First-principles data

We ran HSE06 on ZnCu2Ag (space group P4/mmm) and found that its θD from elastic constants is 287.8 K.
When MgZr3N4 (space group Pm-3m) is calculated with r2SCAN, the θD from elastic constants is 760.3 K.
Measurements on SnSe2 (1T, CdI2-type, P-3m1) find a Debye temperature of 180 K (powder, calorimetric, low-temperature heat capacity). We ran r2SCAN on SnSe2 (space group Pbca) (remark: doubtful) and found that its θD from elastic constants is 107.7 K.
We ran HSEsol+SOC on ZrCdAl2 (space group P4/mmm) (lattice parameters set to ZrGaAl2 values) and found that its θD from elastic constants is 495.9 K.
We ran r2SCAN on TiAl6 (space group C2/m) and found that its θD from elastic constants is 432.9 K.
We ran r2SCAN on KZnCoH6 (space group P312) and found that its θD from elastic constants is 401.4 K.
When Ru2Sn3Pb (space group Fmm2) is calculated with HSE06, the θD from elastic constants is 304.9 K.
We ran PBEsol on HfCdGa2 (space group P4/mmm) (lattice parameters set to HfZnGa2 values) and found that its θD from elastic constants is 348.2 K.
When MoRuGe (space group P-6m2) is calculated with r2SCAN, the θD from elastic constants is 419.9 K.
When BaLaFeSnO6 (space group Pc) (lattice parameters set to SrLaFeSnO6 values) is calculated with PBEsol, the θD from elastic constants is 457.1 K.
When CaTiCl6 (space group R-3) is calculated with LDA, the θD from elastic constants is 275.7 K.
We ran HSE06 on TiNb2Ga3 (space group Cmmm) and found that its θD from elastic constants is 386.5 K.
We ran PBEsol on WSn2 (space group Fddd) and found that its θD from elastic constants is 321.0 K.
We ran PBEsol on Cr4PtPd2Ni3 (space group P4mm) (remark: not the ground state) and found that its θD from elastic constants is 466.5 K.
In experiments on SiC (3C, F-43m), the Debye temperature is 1200 K (300 K). We ran PBEsol on SiC (space group Pnnm) and found that its θD from elastic constants is 1063 K.